Calculated properties

crystal & space group & case & functional & remark & result & measured \\
\hline
HfGeO4 & I41/amd & at 600 K & r2SCAN meta-GGA & - & lattice component of thermal conductivity (κl) 6.3 W/m·K; lattice thermal conductivity κ_pure of isotopically pure material 6.4 W/m·K; lattice contribution to the thermal conductivity with 100 nm grains 4.8 W/m·K; thermal diffusivity α (lattice only) 2.0 mm²/s; ρc_v 3.23 MJ/(m³ K); heat-capacity-weighted anharmonic phonon linewidth as a percentage of frequency 3.0 & - \\
orthorhombic PtSr2O3 & #71 & - & r2SCAN+SOC & The undoped crystal's own electrons and holes change the coefficient by 10 μV/K or more up to 10¹⁹ per cm³ at 600 K and up to 10²⁰ at 900 K, and the second set's often at heavier doping and lower temperature too. Those values, of which some even have their sign reversed, hang on the gap, and on giving electrons and holes the same relaxation time. r2SCAN usually makes a gap too narrow. HSE06 gives these bands a gap of 1.98 eV & intrinsic σ/τ at 600 K 0.094 ×10¹⁸ per Ω m s; intrinsic σ/τ at 900 K 1.1 ×10¹⁸ per Ω m s & - \\
rhombohedral IrZnF6 & #148 & - & r2SCAN meta-GGA & - & dNN(Ir–F) 1.95 Å; dNN(Zn–F) 2.02 Å & - \\
monoclinic Ga2CaTeO6 & #15 & free carriers (electrons) & r2SCAN+SOC & - & thermoelectric power (TEP) at 300 K with doping of 1e+18 per cubic centimetre -645 μV K⁻¹; thermoelectric power (TEP) at 300 K with doping of 1e+19 per cubic centimetre -447 μV K⁻¹; thermoelectric power (TEP) at 300 K with doping of 1e+20 per cubic centimetre -252 μV K⁻¹; thermoelectric power (TEP) at 300 K with doping of 1e+21 per cubic centimetre -69 μV K⁻¹ & - \\
ZnAl2Se3S & P1 & - & r2SCAN meta-GGA & signs depend on the cell's orientation & piezoelectric strain tensor component d21 -0.1 pC/N; piezoelectric strain tensor component d22 0.1 pC/N; piezoelectric strain tensor component d23 0.2 pC/N; piezoelectric strain tensor component d24 -0.2 pC/N; piezoelectric strain tensor component d25 -2.5 pC/N; piezoelectric strain tensor component d26 -0.1 pC/N & - \\
trigonal IrMgAgF6 & #163 & at 600 K & r2SCAN meta-GGA & - & lattice component of thermal conductivity (κl) 1.1 W/m·K; lattice thermal conductivity κ_pure of isotopically pure material 1.1 W/m·K; lattice contribution to the thermal conductivity with 100 nm grains 1.0 W/m·K; thermal diffusivity α (lattice only) 0.39 mm²/s; ρc_v 2.80 MJ/(m³ K); heat-capacity-weighted anharmonic phonon linewidth as a percentage of frequency 7.6 & - \\
monoclinic CdHg2Te3 & #9 & - & r2SCAN+rVV10 & - & vibrational contribution to the free energy at 50 K 13 meV per atom; vibrational contribution to the free energy at 100 K 2 meV per atom; vibrational contribution to the free energy at 200 K -35 meV per atom; vibrational contribution to the free energy at 298 K -84 meV per atom; vibrational contribution to the free energy at 600 K -278 meV per atom; vibrational contribution to the free energy at 1000 K -595 meV per atom & - \\
inverse spinel Fe2NiO4 & #74 & at 300 K & r2SCAN+U & - & lattice thermal conductivity along the a axis 30 W/m·K; lattice thermal conductivity along the b axis 29 W/m·K; κph ∥ c 28 W/m·K & Fe2NiO4 (Fd-3m): thermal conductivity = 12.3 W/(m K) (polycrystal, 93.3% dense, 300 K, laser flash diffusivity); Fe2NiO4 (inverse spinel, Fd-3m): thermal conductivity = 3.8 W/(m K) (298 K, approximate value) \\
Y2MgS4 & Cmc21 & - & r2SCAN meta-GGA & - & index of refraction for a-polarized light 2.484; index of refraction for b-polarized light 2.409; refractive index for light polarized along the c axis 2.419 & - \\
cubic Fe2O3 & #206 & at 300 K & r2SCAN+U & - & third- to second-order force ratio F3/F2 in percent at classical thermal displacements 15; Γ_4ph as a percentage of Γ_total for heat-carrying phonons 3; off-diagonal contribution to lattice thermal conductivity in percent 13 & - \\
BaCuAs & P-6m2 & holes & r2SCAN+SOC & The undoped crystal's own electrons and holes change the coefficient by 10 μV/K or more up to 10¹⁸ per cm³ at 300 K, up to 10¹⁹ at 600 K and up to 10²⁰ at 900 K, and the second set's often at heavier doping and lower temperature too. Those values hang on the gap, and on giving electrons and holes the same relaxation time. r2SCAN usually makes a gap too narrow. HSE06 gives these bands a gap of 0.55 eV & thermoelectric power (TEP) at 600 K with doping of 1e+18 per cubic centimetre 108 μV K⁻¹; thermoelectric power (TEP) at 600 K with doping of 1e+19 per cubic centimetre 125 μV K⁻¹; thermoelectric power (TEP) at 600 K with doping of 1e+20 per cubic centimetre 132 μV K⁻¹; thermoelectric power (TEP) at 600 K with doping of 1e+21 per cubic centimetre 50 μV K⁻¹ & - \\
SrZnPF & P4/nmm & at 300 K & r2SCAN meta-GGA & - & median mean free path Λ of thermal energy carriers 31 nm; median vg of heat-carrying phonons 2.5 km s⁻¹; median relaxation time τ of the heat carriers 10 ps & - \\
tetragonal In5AgSe8 & #111 & - & r2SCAN+SOC & The undoped crystal's own electrons and holes change the coefficient by 10 μV/K or more up to 10¹⁸ per cm³ at 600 K and up to 10¹⁹ at 900 K, and the second set's often at heavier doping and lower temperature too. Those values, of which some even have their sign reversed, hang on the gap, and on giving electrons and holes the same relaxation time. r2SCAN usually makes a gap too narrow. HSE06 gives these bands a gap of 1.19 eV & equilibrium electron-hole pair density of the undoped crystal at 600 K 7.6e+16 per cm³; equilibrium electron-hole pair density of the undoped crystal at 900 K 1.2e+18 per cm³ & - \\
half-Heusler RuTaSb & - & - & r2SCAN meta-GGA & signs depend on the cell's orientation & piezoelectric polarisation per unit strain, e14 -1.15 C/m2 & - \\
orthorhombic InBiS3 & #40 & - & r2SCAN and r2SCAN+rVV10 & signs depend on the cell's orientation & ionic contribution to the Pockels coefficient r33 7.61 pm/V; ionic contribution to the Pockels coefficient r51 -5.91 pm/V; ionic contribution to the Pockels coefficient r13 -4.17 pm/V; ionic contribution to the Pockels coefficient r23 -2.42 pm/V; ionic contribution to the Pockels coefficient r42 0.03 pm/V & - \\
cubic MgKBO3 & #198 & - & r2SCAN meta-GGA & - & Frohlich constant for electrons 3.07; stabilisation energy of the electron polaron 175 meV; effective mass of the electron polaron 1.0 m0; hole Fröhlich coupling constant 12.4; mean energy of the longitudinal polar phonons 55 meV & - \\